DFT results

cubic SrTiO₃, (001)-plane biaxial strain: +1.6%
functional: DFT-PBEsol
V/N: 12.1 Å³/atom
lab value: unstrained SrTiO3 (Pm-3m): volume = 11.91 Å³/atom (diffraction)

trigonal GaAl₂PAs₂ (space group P3m1), at a pressure of 2 GPa
functional: GFN1-xTB (tight binding)
V/N: 21.5 Å³/atom

tetragonal Mg₆GaSn (space group P4/mmm)
functional: SevenNet-0 (machine-learned potential)
lowest Γ-point phonon frequency excluding acoustic modes (imaginary reported as negative): 57.47 cm^-1

orthorhombic HfMnGa₂ (space group Cmmm)
functional: PET-OMat-S (machine-learned potential)
remark: without LO-TO splitting
maximum zone-center phonon frequency (no LO-TO splitting): 214 cm^-1

Mg2SSe (space group P-4m2)
functional: PET-OMAD-S+D3(BJ) (machine-learned potential)
V/N: 23.5 Å³/atom

tetragonal BaNiSnTe₄ (space group I4̄)
functional: DFT-PBEsol
density of states N(E) averaged over approximately E_F ± 0.2 eV: 0.419 states/eV per atom

trigonal HfZr₂N₃ (space group P3̄m1)
functional: DFT-PBEsol
V/N: 11.7 Å³/atom

MgCrO2 (space group R-3m)
functional: DFT-PBEsol
remark: not the ground state
average band velocity magnitude at E_F: 2.427 10⁵ m/s
largest on-site spin moment: 2.065 μ_B

cubic Cu₂AgIn (space group F4̄3m)
functional: PET-OMat-S (machine-learned potential)
ΔE_f: 0.08 eV atom⁻¹

rhombohedral Sn₄As₃ (space group R3̄m)
functional: DFT (LDA)
remark: doubtful
density of states N(E) averaged over approximately E_F ± 0.2 eV: 0.354 states/eV per atom

hexagonal Y₂O₃ (space group P3̄m1), at a pressure of 5 GPa
functional: GW (G0W0 from PBE)
computed lowest direct band-gap energy E_dir: 6.046 eV
lab value: Y2O3 (Ia-3) at ambient pressure: band gap = 5.6 eV (approximate)

cubic perovskite CsCdF3 (space group Pm-3m)
functional: PET-MAD-S 1.6+D3(BJ) (machine-learned potential)
V/N: 17.7 Å³/atom